ordered Mg1.5Zn1.5BN3 in I4mm by MACE-MPA-0 (machine-learned potential) => formation energy from the elements -0.44 eV atom⁻¹
orthorhombic SrHfO3 in Pnma by HSEsol => theoretical maximum gap around the Fermi energy 5.764 eV, theoretical energy separation between the highest filled and lowest empty states 5.764 eV; vs lab value: SrHfO3 (Pnma): band gap = 6.1 eV (film, spectroscopic ellipsometry)
InAl2P3 in R3, neutral P vacancy (site 3 of 4), 48-atom cell, from the pure elements by hybrid DFT (HSE06) (remark: doubtful: it includes the strain energy of another functional's geometry) => formation energy 4.35 eV
ordered Ba0.5Ca0.5ZnGa in P-3m1 by TPSS => density of states N(E) averaged over approximately EF ± 0.4 eV 0.532 states/eV per atom
Rb2NbSeCl5 in I4mm, neutral Nb vacancy defect (VNb), relative to the pure elements, supercell of 36 atoms by SevenNet-l3i5 (machine-learned potential) => formation energy 4.41 eV
RhCo5Ni2 in Pmmn by hybrid DFT (HSE06) (remark: doubtful: the cells may be in different spin or electronic states, so their differences needn't come from the stated change) => net magnetization 1.49 Bohr magnetons per atom
AuAg5 in P4/mmm, (110)-oriented surface, 6.1 Å thick layer by AM05 => theoretical band-gap energy 0.00 eV
Ti2TaSi6 in C222, Hf substituting for Ta, 1 in 4 by r²SCAN+SOC => density of states N(E) averaged over approximately EF ± 0.4 eV 0.316 states/eV per atom
Ti2Ta, (10-11) surface slab, with a thickness of about 9 Å by DFT (PBEsol) => theoretical band-gap energy 0.00 eV
ZrBi in P213, neutral N interstitial (N(i)), Zr-rich limit, 32-atom supercell by hybrid DFT (HSE06) (remark: doubtful: it includes the strain energy of another functional's geometry) => formation energy -0.61 eV
A15 Nb3Au, Ca at the Au position (CaAu), 1/8 substitution by HSE12s => density of states N(E) averaged over approximately EF ± 0.4 eV 0.970 states/eV per atom
ScAlO3 perovskite in Pnma, Co substituting for Al, 1 in 8 by DD-PBE0 => theoretical maximum gap around the Fermi energy 5.567 eV, theoretical energy separation between the highest filled and lowest empty states 5.567 eV